First-principles data

* lanthanum bismuth oxide (LaBiO₃) [R3c, rhombohedral]: r2SCAN meta-GGA ε_∞ (r2SCAN) 5.09
* ilmenite ZnSnO₃, temperature: 300: Boltzmann equation in PET-MAD, on a structure that the potential relaxed and DFT didn't mean lattice thermal conductivity κ_L at room temperature (BTE, machine learning potential) 6.57 W/m·K, lattice thermal conductivity (LTC) along the highest-LTC direction, MLFF-based BTE, 300 K 6.94 W/m·K, smallest eigenvalue of κ_lat (ML potential, phonon BTE, T = 300 K) 5.85 W/m·K, anisotropy factor κ_lat(max)/κ_lat(min) at room temperature from the BTE with MLIP force constants 1.19, mean lattice contribution to the thermal conductivity at room temperature with all elements monoisotopic (Boltzmann equation, machine-learnt potential) 6.67 W/m·K, mean frequency-normalised phonon linewidth at room temperature from MLIP-based Boltzmann transport 2.32 %
* magnesium vanadium oxide (Mg₄VO₅) [R-3m, rhombohedral]: r2SCANh heat of formation -2.90 eV per atom
* TlCl [Pm-3m], (111) surface: r2SCAN meta-GGA surface energy per unit area 0.20 J m⁻²
* BaLaGaO4 [P212121], gap: HSE06, wavelength: 208, period: 108, width: 32, height: 162: Meep, on r2SCAN with the gap of HSE06 208 nm extinction ratio as a wire-grid polarizer 2.3 dB, transmission of the wire grid at 208 nm 82 %
* tungsten molybdenum boride (WMoB) [Fmmm, orthorhombic]: r2SCAN meta-GGA atomic volume 12.2 Å3/atom
* barium uranium oxide (Ba₂UO₅) [C2/c, monoclinic], (10-2) facet: r2SCAN meta-GGA surface energy per unit area 0.76 J m⁻²
* Ag₃Se₄Cl (22-1) surface [C2, monoclinic]: r2SCAN meta-GGA surface energy per unit area 0.22 J m⁻²
* InSI [I41/a]: HSE06 hybrid DFT atomic volume 40.8 Å3/atom
* calcium zinc oxide (Ca₃ZnO₄) [R-3c, rhombohedral], (0001) facet: r2SCAN meta-GGA surface energy per unit area 0.67 J m⁻²
* bilayer Ruddlesden-Popper Sr₃Mo₂O₇: r2SCAN meta-GGA B_0 159 GPa
* intermetallic Fe₇Ni₃ (105) surface [P4/mmm, tetragonal]: r2SCAN meta-GGA electron work function 4.84 eV
* dysprosium iridium germanide (DyIrGe) [Pnma, orthorhombic]: PBEsol with the coupling to phonons γ 3.23 mJ/(mol K²)
* silver chromium telluride (AgCr₂Te₄) [Fd-3m, cubic]: r2SCAN meta-GGA atomic volume 27.1 Å3/atom [experiment: volume 26.25 Å³/atom (diffraction)]
* YMg2In3 [Pmmm]: r2SCAN meta-GGA magnetization M 0.09 μB per atom
* yttrium gallium sulfide (YGaS₃) [Cmc2₁, orthorhombic]: r2SCAN+rVV10 atomic volume 24.1 Å3/atom
* lanthanum copper selenide (LaCuSe₂) [P2₁/c, monoclinic]: an optimally tuned hybrid with spin-orbit coupling calculated band gap 1.93 eV
* intermetallic SrMgZnSn₂ [P4/nmm, tetragonal]: Ziman's formula (on r2SCAN's electron-phonon coupling, with PBEsol's spin-orbit correction) r2SCAN phonon-limited temperature coefficient of resistivity α at room temperature with any correction for spin-orbit coupling 0.346 % per K
* scandium gallium nitride (ScGaN₂) [Pna2₁, orthorhombic]: HSE06 hybrid DFT magnetization M 0.00 μB per atom
* intermetallic Ba₂Rh₂Sn (100) surface [C2/c, monoclinic]: r2SCAN+rVV10 electron work function 2.45 eV
* CdGa₄Sb₄Se [R3m, rhombohedral], wavelength: 940, thickness: 600, diameter: 5, bias: 1.2, gap: HSE06, bands: hse06, hole mobility: 45: a photodiode's simulation (drift-diffusion from r2SCAN+rVV10 and HSE06, with an input set by hand) (remark: with an input set by hand) photodiode 3 dB bandwidth 27.26 GHz, quantum efficiency η at λ = 940 nm 86 %, η × f_3dB 23.47 GHz, saturation current density J_sat 7483.0 A/cm²
* magnesium scandium sulfide (MgSc₂S₃) [P-3m1, trigonal]: r2SCAN meta-GGA logarithmic average phonon frequency ω_log in r2SCAN 18.1 meV, λ_L (clean limit, r2SCAN) 77 nm, clean-limit coherence length (r2SCAN) 138 nm, r2SCAN superconducting gap anisotropy on the Fermi surface 99 %, λ_ep⟨(ħω)²⟩ with the r²SCAN functional 268 meV²
* beryllium gallium aluminum telluride (BeGaAlTe₄) [I-4, tetragonal], (103) facet: r2SCAN meta-GGA surface energy per unit area 0.43 J m⁻²
* lanthanum indium oxide (La₂InO₂) [I4/mmm, tetragonal], (107) facet: r2SCAN meta-GGA surface energy per unit area 0.76 J m⁻²